{"compound": "rhombohedral Cs₃Ce₃ThSe₈", "space_group": "R3̄m, #166", "method": "r2SCAN+rVV10", "magnetisation [T]": 0.021}
{"compound": "CoNi", "space_group": "R-3m", "method": "r2SCAN meta-GGA", "magnetisation [T]": 1.39, "spin polarisation at Fermi level [%]": -73, "experimental value": "CoNi (alloy, Fm-3m): saturation moment per atom 1.235 μB (magnetic induction)"}
{"compound": "tetragonal Mn₂TaGa", "space_group": "P4/mmm, #123", "method": "r2SCAN meta-GGA", "magnetisation [T]": 0.85, "spin polarisation at Fermi level [%]": 42}
{"compound": "Ti4AlSb", "space_group": "C2/m", "method": "r2SCAN meta-GGA", "magnetisation [T]": 0.076, "spin polarisation at Fermi level [%]": 23}
{"compound": "Co5B2P", "space_group": "I4/mcm", "method": "r2SCAN meta-GGA", "magnetisation [T]": 0.92, "spin polarisation at Fermi level [%]": -26}
{"compound": "monoclinic Ni₂Rh₆Pd", "space_group": "C2/m, #12", "method": "r2SCAN meta-GGA", "magnetisation [T]": 0.50, "spin polarisation at Fermi level [%]": 12}
{"compound": "monoclinic Sc₅Te", "space_group": "Cm, #8", "method": "r2SCAN meta-GGA", "magnetisation [T]": 0.002, "spin polarisation at Fermi level [%]": 4}
{"compound": "cubic CuCoMn₄S₈", "space_group": "F4̄3m, #216", "method": "r2SCAN meta-GGA", "magnetisation [T]": 0.58, "spin polarisation at Fermi level [%]": 100}
{"compound": "NaEuS2", "space_group": "R-3m", "method": "r2SCAN meta-GGA", "magnetisation [T]": 0.73, "spin polarisation at Fermi level [%]": 100}
{"compound": "monoclinic Li₃CeY₂Te₆", "space_group": "C2/m, #12", "method": "r2SCAN+rVV10", "magnetisation [T]": 0.033}
{"compound": "monoclinic NaCa₂OsO₆", "space_group": "P2₁/c, #14", "method": "r2SCAN meta-GGA", "magnetisation [T]": 0.094, "spin polarisation at Fermi level [%]": 100}
{"compound": "monoclinic Ca₂ScCrO₆", "space_group": "P2₁/c, #14", "method": "r2SCAN+U", "magnetisation [T]": 0.10}
{"compound": "EuPdP", "space_group": "P63/mmc", "method": "r2SCAN meta-GGA", "magnetisation [T]": 1.26, "spin polarisation at Fermi level [%]": 83}
{"compound": "monoclinic FeNi₅Rh₄", "space_group": "C2/m, #12", "method": "r2SCAN meta-GGA", "magnetisation [T]": 1.01, "spin polarisation at Fermi level [%]": -52}
{"compound": "monoclinic Na₂Ce₂NpS₆", "space_group": "C2/m, #12", "method": "r2SCAN+rVV10", "magnetisation [T]": 0.20}
{"compound": "monoclinic FrWF₆", "space_group": "C2/c, #15", "method": "r2SCAN+U", "magnetisation [T]": 0.073}